DFT-r2SCAN predicts that antimony on the sulfur site (Sb_S) in beta-HgS [#216] (on 1 of 16 sublattice sites) has a calculated occupied-unoccupied gap of 0.000 eV. DFT-r2SCAN gives L12 InPt₃ [#221] a calculated band gap of 0.00 eV. Measurements on it find a band gap of 0 eV (Cu3Au type, a metal, no gap). DFT-PBEsol predicts that sulfur on the selenium site (S_Se) in La₂OSe₂ [#72] (on 1 of 12 sublattice sites) has a unit-cell parameter a of 6.458 Å, a lattice parameter b of 12.06 Å, a c-axis length of 5.998 Å, an average of the 7 shortest interatomic distances from the doping site of 3.071 Å and an atomic volume change ΔΩ/Ω_0 of -0.638 %. DFT-HSE06 gives the V₄C₃ (101̄1) surface [#166] (film thickness 10.0 Å) a density of electronic states g(E) within roughly 0.2 eV on either side of the Fermi level of 0.351 states/eV per atom. HSEsol predicts that the InAuSb (112̄0) surface [#156] (film thickness 6.1 Å) has a vacuum work function of 4.60 eV. DFT-PBEsol gives Sb₄As₂S₃ [#12] a mean interatomic distance between sulfur and its 5 nearest neighbouring atoms of 2.868 Å. vdW-DF2 predicts that Se substituting for Te in V2Te [P4/nmm] (1 in 8) has a density of electronic states g(E) within roughly 0.4 eV on either side of the Fermi level of 0.943 states/eV per atom. r2SCAN+SOC predicts that TaRu3Al2 [P4/mmm] has a density of electronic states g(E) within roughly 0.2 eV on either side of the Fermi level of 0.328 states/eV per atom. HSEsol gives Fe₂GdB₂ [#139] a density of electronic states g(E) within roughly 0.2 eV on either side of the Fermi level of 0.317 states/eV per atom, a spin polarization ratio near the Fermi energy of -31.20 % and a highest spin moment of any atom of 7.075 Bohr magnetons. DFT-PBEsol gives Cr₄W₃V [#123] an atomic volume of 13.1 Å³/atom. DFT-PBEsol predicts that U₂O₂Cl₅ [#65] has a ΔE_f of -2.20 eV atom⁻¹. When U2O2Cl5 (phase not stated) is measured, the formation enthalpy is -2197.4 kJ/mol (single crystal, 298 K). DFT-HSE06 gives LiLa2ReO6 [P21/c] a calculated largest spacing between adjacent energy levels near the Fermi level of 1.695 eV, a calculated occupied-unoccupied gap of 1.385 eV and a highest spin moment of any atom of 1.070 Bohr magnetons. DFT-PBEsol gives the (100) surface of AgSbS [Pnma] (18.5 Å film) a CBM depth below vacuum of 4.50 eV. DFT-PBEsol predicts that the (001) surface of Mn2VS4 [C2/m] (10.4 Å film) has a vacuum work function of 5.21 eV. BEEF-vdW gives tin on the germanium site (Sn_Ge) (12-fold site) in Ta₈Ge₅ [#166] (on 1 of 10 sublattice sites) (remark: doubtful: it includes the strain energy of another functional's geometry) a substitutional energy of 1.24 eV. N12 gives BaScAuS3 [P21/m] a calculated minimum direct band gap of 0.428 eV. HSE06+D3(BJ) gives a neutral Se-on-Sn antisite (site 1 of 3) in ZrSn3SSe7 [P1] (24-atom cell) a calculated largest spacing between adjacent energy levels near the Fermi level of 0.335 eV and a calculated occupied-unoccupied gap of 0.335 eV. optB86b-vdW gives Ag₃Cu₅Pd [#44] (remark: doubtful: it includes the strain energy of another functional's geometry) a formation energy referenced to the I4/mmm phases of PdCu₈ and PdAg₈ of 73.31 meV/atom. PET-OMAD-S (machine-learned potential) gives PdPt₃W₂ [#25] a ΔE_f of -0.32 eV atom⁻¹. DFT-r2SCAN gives the (001) surface of rock-salt KBr [Fm-3m] (13.1 Å film) an absorptance of the freestanding film at 589 nm of 0.000 % and an absorptance of the freestanding film at 193 nm of 3.839 %. DFT-PBEsol gives WB [#11] an atomic volume of 10.3 Å³/atom. Experimentally, WB (I41/amd) has a volume of 10.27 Å³/atom (diffraction). DFT-PBEsol predicts that Al2InSi3C3N3 [P31m] has a ΔE_f of -0.63 eV atom⁻¹. DFT-PBEsol predicts that a (010) film of NbMo4 (about 9 Å thick ({110} on the underlying cubic axes)) has a unit-cell parameter a of 3.154 Å, a lattice parameter b of 22.26 Å, a mean nearest-neighbour (NN) spacing of 2.666 Å and a thickness between the outermost atoms of 6.796 Å. rVV10 gives a neutral Sb-on-Te antisite (next to 3 Bi) in Bi2Sb2SeTe5 [C2/m] (40-atom cell) an average outward breathing displacement of the defect's nearest neighbours of -0.106 Å and a maximum displacement of a host atom from its unrelaxed position of 0.118 Å.